How well do first-principles methods describe X2-Y2SiO5?

### Poisson's ratio
| source | value | notes |
|---|---|---|
| r²SCAN | 0.24 | calculated |
| lab | 0.31 | polycrystal, impulse excitation |

### Thermal expansion at 300 K
| source | value | notes |
|---|---|---|
| r²SCAN | 5.5 10⁻⁶/K | calculated |
| lab | 8 10⁻⁶/K | approximate value |

### Electronic dielectric constant
| source | value | notes |
|---|---|---|
| BLYP | 3.4 | calculated |
| HSE06 | 3.15 | calculated |
| PBE | 3.48 | calculated |
| r²SCAN with independent particles and G0W0's gap, on the r²SCAN structure | 3.02 | calculated |
| revPBE | 3.45 | calculated |
| r²SCAN | 3.3 | calculated |
| r²SCAN, on the r²SCAN+D4 structure | 3.31 | calculated |
| PBE0 | 3.14 | calculated |
| revPBE+D3 | 3.5 | calculated |
| r²SCAN shifted to the HSE06 gap | 3.15 | calculated |
| LDA | 3.59 | calculated |
| r²SCAN with independent particles and HSE06's gap, on the r²SCAN structure | 3.15 | calculated |
| r²SCAN with independent particles and r²SCAN's gap, on the r²SCAN structure | 3.35 | calculated |
| PBEsol | 3.57 | calculated |
| lab | 3.16 | greatest principal value, infrared generalized ellipsometry |
| lab | 3.12 | middle principal value, infrared generalized ellipsometry |